1. ordered Cd0.5Zn0.5S0.5Se0.5 (space group No. 156), (11-20) surface plane, 8.2 Å thick film: HSE06@PBE calculated minimum direct band gap 2.794 eV; vs experiment: Cd0.5Zn0.5S0.5Se0.5 (wurtzite, P63mc): band gap = 2.45 eV (film, 300 K, optical transmission)
2. AuZn (space group P63/mmc), (10-10) surface, 10.2 Å film: SevenNet-l3i5 (machine-learned potential) surface energy σ 0.50 J/m^2
3. VTa2C3 (space group No. 164), (10-10) surface plane, 8.1 Å thick film: vdW-DF-C09 (remark: doubtful: it includes the strain energy of another functional's geometry) surface energy σ 3.90 J/m^2
4. Mo2WS6 (space group No. 8), nanosheet, 2L: PW91 (remark: doubtful) VBM depth below vacuum 5.48 eV
5. Pt2Ge3 (space group No. 62): PBE DOS within ~0.4 eV of E_F 0.260 states/eV per atom
6. rock-salt ZnO (space group Fm-3m), (001) surface, 6.5 Å film: PBE surface energy σ 0.60 J/m^2
7. YFePt4 (space group P-6m2): r2SCAN total magnetic moment per atom 0.58 Bohr magnetons per atom
8. ordered ZnS0.6Se0.2Te0.2 (space group No. 44), (100) surface plane, 7.9 Å thick film: PBEsol VBM depth below vacuum 5.16 eV
9. YNbO4 (yttrium niobate) (space group No. 13), neutral V_Nb, vs. pure elements, 24 atoms/cell: MACE-MPA-0 (machine-learned potential) defect formation energy 16.20 eV
10. NiMoP (space group No. 189), Cu_Ni, 1 out of 9: r2SCAN (remark: doubtful: it includes the strain energy of another functional's geometry) substitution energy 1.07 eV
11. geikielite (magnesium titanate): PBEsol E_form -3.08 eV atom⁻¹; vs experiment: formation enthalpy = -1570 kJ/mol (298 K, Kubaschewski's thermochemical tables)
12. orthorhombic rhodium germanide, (001) surface plane, 9.7 Å thick film: PBE work function φ 4.48 eV
13. VCrCl6 (space group R3): rev-vdW-DF2 maximum site-projected spin moment 2.864 μ_B
14. marcasite-type ruthenium diphosphide: PBE unit-cell parameter a 5.141 Å, cell parameter along the b axis 5.922 Å, c 2.899 Å; vs experiment: a = 5.117, b = 5.891, c = 2.871 Å (diffraction, on the paper's own axes)
15. Sn3Ge4C3 (space group No. 8): MACE-MPA-0 (machine-learned potential) bulk modulus B 99 GPa
16. β-silicon nitride, (0001) surface plane, 4.4 Å thick film: HSE06@PBE E_vac − E_CBM 4.15 eV; vs experiment: Si3N4 (amorphous): electron affinity = 2 eV